{"compound": "orthorhombic Si₂CGe", "space_group": "Fmm2, #42", "system": "[001] axis strained uniaxially by -2.4%", "method": "LDA", "remark": "without LO-TO splitting", "highest-frequency Γ mode without LO–TO splitting [1/cm]": 713}
{"compound": "orthorhombic TiNb₂Sn", "space_group": "Ama2, #40", "method": "SevenNet-0 (machine-learned potential)", "remark": "without LO-TO splitting", "highest-frequency Γ mode without LO–TO splitting [1/cm]": 180}
{"compound": "trigonal HfAs₂O₆F₂", "space_group": "P-3m1, #164", "system": "cell parameters taken from HfP₂O₆F₂", "method": "rVV10", "remark": "doubtful: two programs disagree under rVV10; without LO-TO splitting", "highest-frequency Γ mode without LO–TO splitting [1/cm]": 1032}
{"compound": "monoclinic Ca₃WO₆", "space_group": "C2/m, #12", "system": "[100] axis strained uniaxially by -1.5%", "experimental value": "unstrained Ca3WO6 (P21/c): highest zone-centre phonon = 811 cm⁻¹ (powder, Raman)", "method": "r²SCAN", "remark": "without LO-TO splitting", "highest-frequency Γ mode without LO–TO splitting [1/cm]": 829}
{"compound": "rhombohedral Li₂MgHgF₆", "space_group": "R3, #146", "method": "r²SCAN", "remark": "without LO-TO splitting", "highest-frequency Γ mode without LO–TO splitting [1/cm]": 449}
{"compound": "LuSbO4", "space_group": "P2/c", "method": "r²SCAN", "remark": "without LO-TO splitting", "highest-frequency Γ mode without LO–TO splitting [1/cm]": 763}
{"compound": "LiZn2AlO4", "space_group": "I-42m", "method": "r²SCAN", "remark": "without LO-TO splitting", "highest-frequency Γ mode without LO–TO splitting [1/cm]": 710}
{"compound": "orthorhombic Ti₅Cu", "space_group": "Cmmm, #65", "method": "HSE06", "remark": "without LO-TO splitting", "highest-frequency Γ mode without LO–TO splitting [1/cm]": 291}
{"compound": "Ti2GaN", "space_group": "R3m", "method": "r²SCAN", "remark": "without LO-TO splitting", "highest-frequency Γ mode without LO–TO splitting [1/cm]": 596}
{"compound": "Mg2HgZnTe4", "space_group": "P-4m2", "method": "BEEF-vdW", "remark": "without LO-TO splitting", "highest-frequency Γ mode without LO–TO splitting [1/cm]": 272}
{"compound": "RhLiCu4", "space_group": "F-43m", "method": "HSE06", "remark": "without LO-TO splitting", "highest-frequency Γ mode without LO–TO splitting [1/cm]": 361}
{"compound": "tetragonal Cd₅STe₄", "space_group": "I-4, #82", "method": "SG4", "remark": "without LO-TO splitting", "highest-frequency Γ mode without LO–TO splitting [1/cm]": 258}
{"compound": "rhombohedral NiSnF₆", "space_group": "R-3, #148", "system": "[0001] axis strained uniaxially by -2%", "method": "r²SCAN", "remark": "without LO-TO splitting", "highest-frequency Γ mode without LO–TO splitting [1/cm]": 616}
{"compound": "ScCuCoGa", "space_group": "F-43m", "method": "HSE06", "remark": "doubtful: a missing or small moment may come from starting with too little spin, or none; without LO-TO splitting", "highest-frequency Γ mode without LO–TO splitting [1/cm]": 275}
{"compound": "rhombohedral K₃AuSe₂", "space_group": "R-3c, #167", "method": "r²SCAN", "remark": "without LO-TO splitting", "highest-frequency Γ mode without LO–TO splitting [1/cm]": 236}
{"compound": "orthorhombic OsPSb", "space_group": "Pmn2₁, #31", "method": "r²SCAN", "remark": "without LO-TO splitting", "highest-frequency Γ mode without LO–TO splitting [1/cm]": 450}
{"compound": "tetragonal ZnPdCuSn", "space_group": "I-4m2, #119", "method": "r²SCAN", "remark": "without LO-TO splitting", "highest-frequency Γ mode without LO–TO splitting [1/cm]": 186}
{"compound": "MoN2", "space_group": "Fd-3m", "method": "PBEsol", "remark": "without LO-TO splitting", "highest-frequency Γ mode without LO–TO splitting [1/cm]": 1166}
{"compound": "trigonal Mg₂SiO₄", "space_group": "P-3m1, #164", "experimental value": "Mg2SiO4 (spinel, Fd-3m): highest zone-centre phonon = 837 cm⁻¹ (powder, micro-Raman)", "method": "r2SCAN+D3(BJ)", "remark": "without LO-TO splitting", "highest-frequency Γ mode without LO–TO splitting [1/cm]": 992}
{"compound": "trigonal TiSn₃S₃Se₅", "space_group": "P3m1, #156", "system": "[1-100] axis strained uniaxially by -0.8%", "method": "r2SCAN+D3(BJ)", "remark": "doubtful; without LO-TO splitting", "highest-frequency Γ mode without LO–TO splitting [1/cm]": 339}
{"compound": "TiNbVW", "space_group": "F-43m", "system": "-0.75% biaxial strain in the (001) plane", "method": "r²SCAN", "remark": "without LO-TO splitting", "highest-frequency Γ mode without LO–TO splitting [1/cm]": 241}
{"compound": "TiNiCo5", "space_group": "P4/mmm", "method": "EAM (force field)", "remark": "doubtful: it relaxed to a cell whose proportions differ from the given one's by over 8%; without LO-TO splitting", "highest-frequency Γ mode without LO–TO splitting [1/cm]": 333}
{"compound": "Cs3SbTe3", "space_group": "R3m", "method": "r²SCAN", "remark": "without LO-TO splitting", "highest-frequency Γ mode without LO–TO splitting [1/cm]": 169}
{"compound": "Ni2InSb", "space_group": "P-6m2", "method": "PBEsol", "remark": "without LO-TO splitting", "highest-frequency Γ mode without LO–TO splitting [1/cm]": 260}
{"compound": "rhombohedral LaGaO₃", "space_group": "R-3c, #167", "system": "[0001] axis strained uniaxially by -3%", "method": "PBEsol", "remark": "without LO-TO splitting", "highest-frequency Γ mode without LO–TO splitting [1/cm]": 707}
{"compound": "monoclinic Rb₂HfCl₂Br₄", "space_group": "C2/m, #12", "method": "PBEsol", "remark": "without LO-TO splitting", "highest-frequency Γ mode without LO–TO splitting [1/cm]": 292}
{"compound": "tetragonal ZrTaFe₂", "space_group": "P4/mmm, #123", "method": "PET-OMat-S (machine-learned potential)", "remark": "without LO-TO splitting", "highest-frequency Γ mode without LO–TO splitting [1/cm]": 228}
{"compound": "tetragonal ReAg₈", "space_group": "I4/mmm, #139", "system": "cell parameters taken from RePt₈", "method": "r²SCAN", "remark": "without LO-TO splitting", "highest-frequency Γ mode without LO–TO splitting [1/cm]": 202}
{"compound": "cubic TiAgAl₂", "space_group": "Fm-3m, #225", "method": "PBEsol", "remark": "without LO-TO splitting", "highest-frequency Γ mode without LO–TO splitting [1/cm]": 294}
{"compound": "Mg2AsCl", "space_group": "P4/mmm", "method": "PET-MAD-S 1.6 (machine-learned potential)", "remark": "without LO-TO splitting", "highest-frequency Γ mode without LO–TO splitting [1/cm]": 313}
{"compound": "tetragonal TiRh₂Ni", "space_group": "P4/mmm, #123", "method": "SevenNet-l3i5 (machine-learned potential)", "remark": "without LO-TO splitting", "highest-frequency Γ mode without LO–TO splitting [1/cm]": 247}
{"compound": "AlIn3P3Sb", "space_group": "Pm", "system": "+2.4% uniaxial strain along [100], other dimensions held", "method": "PET-MAD-S 1.6 (machine-learned potential)", "remark": "without LO-TO splitting", "highest-frequency Γ mode without LO–TO splitting [1/cm]": 399}